{"formula": "tetragonal Pt5TlSi", "sg": "No. 123", "case": "under biaxial strain of +2.25% in the (001) plane", "xc": "GGA-PBEsol", "strain along the (001) plane normal [%]": -2.447}
{"formula": "calcite-type ScBO3", "sg": "No. 167", "case": "at p = 3 GPa", "xc": "GGA-PBE", "lowest zone-centre optic mode frequency (negative when imaginary) [cm⁻¹]": 178.2, "average high-frequency dielectric constant": 3.908}
{"formula": "cubic Mg2Pb", "sg": "No. 225", "xc": "GGA-PBEsol", "mean atomic volume [Å^3/atom]": 26.4, "measured": "volume 26.38 Å³/atom (293 K, diffraction)"}
{"formula": "Sn2SSe3", "case": "2D form", "xc": "r2SCAN meta-GGA", "ionization potential [eV]": 6.34}